Q: What does PBEsol give for Fr2AsOCl4F in I4mm?
A: The average volume per atom is 28.5 A^3/atom.

Task: estimate the PBEsol result for cubic double perovskite barium zinc tungstate.
Answer: calculated smallest direct gap 3.109 eV

Q: What does PBEsol+DMFT give for ScIrRhGa in F-43m?
A: The maximum PM-phase persistent d-shell moment is 0.057 μB, the max. instantaneous d moment is 1.188 μB and the mass enhancement m*/m is 1.043.

Q: What does HISS give for CrGe in P213 (+1.5% biaxial strain in the (001) plane, other dimensions held)?
A: The calculated electronic band gap is 0.00 eV.

Q: What does HSE06 give for Sr₂CaLaIr in No. 123?
A: The lowest zone-centre optic mode frequency (negative when imaginary) is 53.51 cm⁻¹.

Task: estimate the r2SCAN result for KTlI2 in R3m.
Answer: E_form -1.32 eV atom⁻¹

Q: What does GFN1-xTB (tight binding) give for Nb₃MoS₈ in No. 160 ((0001)-plane biaxial strain: -1.5%) (remark: doubtful: it relaxed to a cell whose proportions differ from the given one's by over 8%)?
A: The DOS within ~0.4 eV of EF is 0.800 states/eV per atom, the strain energy per atom is 3.896 meV per atom and the average of the two in-plane principal stresses (tension taken as positive) is -2.674 GPa.

Task: estimate the PET-OMAD-S (machine-learned potential) result for cadmium(II) oxide in No. 87.
Answer: average volume per atom 19.2 A^3/atom
Experimentally, CdO (Fm-3m) has a volume of 12.94 Å³/atom (diffraction).